First-principles data

ordered InSe<sub>0.25</sub>S<sub>0.75</sub> [Pm] | r²SCAN | calculated E<sub>g</sub>: 1.07 eV
Mn<sub>2</sub>Sb<sub>2</sub>Te<sub>5</sub> [P-3m1] | HSEsol | maximum site-projected spin moment: 4.485 Bohr magnetons
KZnSb [P63mc] | GGA-PBEsol | cell volume per atom: 34.4 Å3/atom [experimental value: KZnSb (P63/mmc): volume 31.24 Å³/atom (diffraction)]
NbRh [Pmma] | GGA-PBEsol | cell volume per atom: 15.4 Å3/atom [experimental value: volume 15.25 Å³/atom (diffraction)]
Ir [Fd-3m] | GGA-PBE | density of states within about 0.2 eV of the Fermi energy: 1.794 states/eV per atom | total energy with respect to the face-centered cubic phase: 767.1 meV per atom
In<sub>4</sub>Al<sub>2</sub>B<sub>2</sub>Sb<sub>3</sub>As<sub>5</sub> [C2] | PET-OMAD-S+D3(BJ) (machine-learned potential) | formation energy per atom: 0.07 eV per atom
In<sub>2</sub>Ga<sub>2</sub>SeTe<sub>3</sub> [Fmm2], (001) in-plane biaxial strain of +2.4%, no out-of-plane cell relaxation | PET-OMAD-S (machine-learned potential) | strain energy per atom: 6.650 meV per atom | average in-plane stress (tensile positive): 1.499 GPa
ordered In<sub>0.25</sub>Ga<sub>0.75</sub>Se [P3m1] | PBE+D3(BJ) | harmonic mean of the directional hole effective masses: 0.171 m₀ | VRH shear modulus G: 18.00 GPa | VRH-averaged elastic modulus E: 45.06 GPa | elastic stiffness c11: 83.73 GPa | elastic stiffness c12: 24.49 GPa
ordered W<sub>0.5</sub>Mo<sub>0.5</sub>O<sub>2</sub> [P-6m2] | HSE06@PBE | calculated E<sub>g</sub>: 1.22 eV
BaNiCrF<sub>7</sub> [C2] | PBE+U | maximum site-projected spin moment: 2.900 Bohr magnetons
CuBiBr<sub>2</sub>I<sub>2</sub> [P2/m], at p = 3 GPa | LDA+U (remark: doubtful) | harmonic mean of the directional hole effective masses: 0.646 m₀
weberite-type Y<sub>3</sub>TaO<sub>7</sub> [C222<sub>1</sub>], -2% [010] uniaxial strain | GGA-PBEsol | calculated E<sub>g</sub>: 3.54 eV
SrC<sub>2</sub>N<sub>2</sub>Se<sub>2</sub> [C2/c], constrained to the SrC<sub>2</sub>N<sub>2</sub>S<sub>2</sub> lattice | optB88-vdW (remark: doubtful) | harmonic mean of the directional hole effective masses: 1.442 m₀
PrAuCd [P6<sub>3</sub>/mmc] | PET-OMat-S (machine-learned potential) | cell volume per atom: 24.6 Å3/atom
ZnAg2Ge [Fm-3m] | PW91 | formation energy per atom: 0.15 eV per atom
ordered Mg<sub>0.2</sub>Hg<sub>0.8</sub>S [I-4], -1.5% [110] uniaxial strain | r²SCAN | unit cell dimension c: 5.932 Å | density ρ: 6.480 g/cm³ | ⟨d<sub>NN</sub>⟩: 2.505 Å | shortest center-to-vertex distance in the S coordination polyhedron: 2.445 Å | d<sub>max</sub> from S to its first coordination shell: 2.577 Å | average Poisson strain: 0.604 %
alpha-Sc | vdW-DF2 | cell volume per atom: 25.1 Å3/atom [experimental value: volume 24.81 Å³/atom (diffraction)]
HfAlN [P31m] | GGA-PBE | density of states within about 0.2 eV of the Fermi energy: 0.346 states/eV per atom
HfTaSe4, sheet, +1% uniaxial strain in its plane, at right angles to a shortest lattice vector | GGA-PBE | a-axis lattice constant: 3.611 Å | cell length b: 6.354 Å | ⟨d<sub>NN</sub>⟩: 2.633 Å | height difference Δz between the highest and lowest atoms: 3.243 Å | shortest center-to-vertex distance in the Ta coordination polyhedron: 2.625 Å | d<sub>max</sub> from Ta to its first coordination shell: 2.628 Å
SiMoN2 [P4/mmm] | r²SCAN | incompressibility: 252 GPa
InSbNAs [R3m] | GGA-PBEsol | density ρ: 5.527 g/cm³ | ⟨d<sub>NN</sub>⟩: 2.365 Å | a-axis lattice constant: 3.647 Å | unit cell dimension c: 25.47 Å | average first-shell bond length around the Sb site: 2.622 Å
Sr<sub>2</sub>CaTi<sub>3</sub>O<sub>9</sub> [P4/mmm] | HSE | calculated minimum vertical band gap: 3.752 eV
InGa<sub>3</sub>SbAs<sub>3</sub> [Pmm2] | PET-OMAD-S+D3(BJ) (machine-learned potential) | lowest ω<sub>opt</sub>(Γ) (< 0 if imaginary): 38.74 1/cm
ordered InSe<sub>0.5</sub>S<sub>0.5</sub> [P-6m2] | r2SCAN+D3(BJ) | harmonic mean of the directional hole effective masses: 0.244 m₀